Calculated properties

Q: What does GGA-PBEsol give for Ni₄PdTi (F4̄3m, No. 216) (under uniaxial strain of -2.4% in the [001] direction)?
A: The V/N is 11.7 Å³ per atom.

As measured, Li2Ba7Pb2P12O40 (P-1) has a volume of 14.33 Å³/atom (296 K, diffraction).
Q: What does vdW-DF-cx give for Li2Ba7Pb2P12O40 (P-1)?
A: The V/N is 13.9 Å³ per atom.

Q: What does GGA-PBEsol give for Cd₇ZnSeTe₇ (Pmm2, No. 25)?
A: The V/N is 32.7 Å³ per atom.

Task: estimate the PBEsol0 result for Pb₂BeMgP₄ (I4̄, No. 82).
Answer: V/N 22.7 Å³ per atom

Q: What does GGA-PBEsol give for Cu₇Nb (Fm3̄m, No. 225)?
A: The V/N is 12.5 Å³ per atom.

Task: estimate the GGA-PBEsol result for spinel CoNi2O4 (Fd-3m) (remark: doubtful).
Answer: V/N 9.3 Å³ per atom

Task: estimate the GGA-PBEsol result for PdCoNiAuIn6 (Pm) (-1.5% biaxial strain in the (001) plane).
Answer: V/N 18.7 Å³ per atom

As measured, TaLiO3 (R3c) has a volume of 10.57 Å³/atom (293 K, diffraction).
Task: estimate the GGA-PBEsol result for ferroelectric TaLiO₃.
Answer: V/N 10.5 Å³ per atom

Task: estimate the GGA-PBEsol result for Al₅Co (P3̄m1, No. 164).
Answer: V/N 14.7 Å³ per atom

Task: estimate the EAM (force field) result for NiTa₇ (Im3̄m, No. 229) (biaxially strained by +0.75% in the (110) plane).
Answer: V/N 17.3 Å³ per atom

Q: What does MACE-MPA-0 (machine-learned potential) give for In₂Rh₄HfSi (P4/mmm, No. 123)?
A: The V/N is 15.9 Å³ per atom.

Q: What does SG4 give for HgCdMgTe₃ (C222₁, No. 20)?
A: The V/N is 34.0 Å³ per atom.

Task: estimate the HSE06+D3(BJ) result for Hf₃Te₂ (I4/mmm, No. 139) (biaxially strained by +2.4% in the (001) plane).
Answer: V/N 23.6 Å³ per atom

Q: What does GGA-PBEsol give for InAu₂Pd (P3m1, No. 156)?
A: The V/N is 17.5 Å³ per atom.

Task: estimate the r2SCAN+rVV10 result for Ge2SnCl7F (Cm).
Answer: V/N 25.2 Å³ per atom

Task: estimate the GGA-PBEsol result for Cs₆OSe₂ (P3̄m1, No. 164) (at 1 GPa).
Answer: V/N 35.1 Å³ per atom

Q: What does PET-OMat-S (machine-learned potential) give for HFeOSe (Pm, No. 6) (remark: doubtful: it relaxed to a cell whose proportions differ from the given one's by over 8%)?
A: The V/N is 15.3 Å³ per atom.

Task: estimate the r²SCAN result for CuYTe₂ (P3̄m1, No. 164).
Answer: V/N 26.1 Å³ per atom

Q: What does r²SCAN give for Pd₃TeSe₅ (R3, No. 146)?
A: The V/N is 21.2 Å³ per atom.

Task: estimate the Stillinger-Weber (force field) result for Hg₇Se₆Te (R3m, No. 160).
Answer: V/N 28.9 Å³ per atom

Task: estimate the GGA-PBEsol result for AuCoBa₂N (P4/mmm, No. 123) (biaxially strained by -1% in the (001) plane).
Answer: V/N 22.1 Å³ per atom

Task: estimate the GGA-PBEsol result for Al₂Ga₂N₃P (R3m, No. 160) (biaxially strained by +0.5% in the (0001) plane).
Answer: V/N 12.9 Å³ per atom

Task: estimate the GGA-PBEsol result for TiMoCo5Pt (Pmm2).
Answer: V/N 11.7 Å³ per atom

Q: What does r²SCAN give for Pb₃Sn₃STe₅ (Cm, No. 8)?
A: The V/N is 33.0 Å³ per atom.